| Formula | Space group | Case | lab value | Theory | Remark | Result |
|---|---|---|---|---|---|---|
| MoSi | P4/nmm | - | - | DFT (PBEsol) | - | volume per atom 13.8 Å3/atom |
| fluorite-type Sn2Pt | - | - | - | optB88-vdW | - | electronic density of states near the Fermi level (within about 0.2 eV) 0.392 states/eV per atom; average Fermi velocity 8.658 10⁵ m/s |
| TiSi3C4 | Pmm2 | -0.5% equibiaxial strain in (001) | - | r2SCAN meta-GGA | - | d_max from Ti to its first coordination shell 2.032 Å; ε⊥ (normal to the (001) plane) 0.432 % |
| Ga2Al3PBi4 | R3m | - | - | DFT (PBEsol) | - | formation energy from the elements 0.03 eV/atom |
| PtRh4 | I4/m | - | - | MACE-MPA-0 (machine-learned potential) | - | bulk modulus B 279 GPa |
| NiCuAg8 | Cmmm | - | - | HSE06 hybrid DFT | - | formation energy from the elements 0.09 eV/atom |
| Pd4Cu | Fmmm | - | - | EAM (force field) | - | volume per atom 14.2 Å3/atom |
| CuNiCaSi | P-6m2 | - | - | r2SCAN meta-GGA | - | electronic density of states near the Fermi level (within about 0.2 eV) 0.439 states/eV per atom |
| RhKS2 | P-3m1 | - | - | r2SCAN meta-GGA | - | static dielectric constant κ 10.5 |
| CaSnS2 | P4/mmm | +1.5% biaxial strain in the (001) plane | - | BEEF-vdW | - | strain energy per atom 4.037 meV per atom; mean in-plane stress (negative in compression) 1.755 GPa |
| dinickel germanide | P6_3/mmc | - | - | HSE12+SOC | - | calculated energy gap 0.00 eV |
| ZnY2Si | Amm2 | - | - | r2SCAN meta-GGA | - | formation energy from the elements -0.68 eV/atom |
| W3VC4 | Pmm2 | - | - | HSE06 hybrid DFT | doubtful: it includes the strain energy of another functional's geometry | formation energy from the elements -0.18 eV/atom |
| TlCs2Cl3 | Immm | - | - | DFT (PBEsol) | - | lowest optical phonon frequency at Γ (imaginary shown as negative) -49.88 cm⁻¹ |
| TaGe2 | I4/mcm | - | TaGe2 (P6222): volume = 15.79 Å³/atom (diffraction) | vdW-DF3-opt2 | - | volume per atom 17.9 Å3/atom |
| AlGa4TlP6 | P3m1 | - | - | DFT (PBEsol) | - | bulk modulus B 79 GPa |
| Zn2PbCs2Se4 | C2/m | - | - | DFT (PBEsol) | - | D_calc 5.713 g cm⁻³; mean nearest-neighbor separation 2.755 Å; lattice constant a 16.22 Å; unit-cell parameter b 4.209 Å; unit cell dimension c 8.322 Å; angle between the a and c axes of the conventional cell 109.8 ° |
| SnInLaSc | F-43m | - | - | r2SCAN meta-GGA | without LO-TO splitting | maximum zone-center phonon frequency (no LO-TO splitting) 135 cm⁻¹ |
| Ag2BaTe2 | P-3m1 | - | - | DFT (PBEsol) | doubtful | ⟨ε∞⟩ 10.22; orientationally averaged refractive index in the long-wavelength limit 3.197 |
| ordered GeS1.5Se0.5 | Pm | - | - | RPA@r2SCAN | - | formation energy from the elements -0.31 eV/atom |
| ScLuB2O6 | R-3 | - | - | DFT (PBEsol) | - | volume per atom 10.6 Å3/atom |
| SrPAs | Cmcm | - | - | DFT (PBEsol) | - | D_calc 4.625 g cm⁻³; mean nearest-neighbor separation 2.757 Å; lattice constant a 4.030 Å; unit-cell parameter b 17.83 Å; unit cell dimension c 3.867 Å; mean distance between the phosphorus site and the 8 closest atoms 2.923 Å |
| Rh2SrSb2 | P3_221 | - | - | PET-MAD-S 1.6 (machine-learned potential) | - | volume per atom 24.9 Å3/atom |
| CuAuPd | I4mm | - | - | SevenNet-l3i5 (machine-learned potential) | - | Hill-averaged shear modulus GH 35.77 GPa; VRH Young's modulus 99.27 GPa; second-order elastic constant C11 181.5 GPa; second-order elastic constant C12 126.3 GPa; second-order elastic constant C13 140.1 GPa; second-order elastic constant C33 152.7 GPa |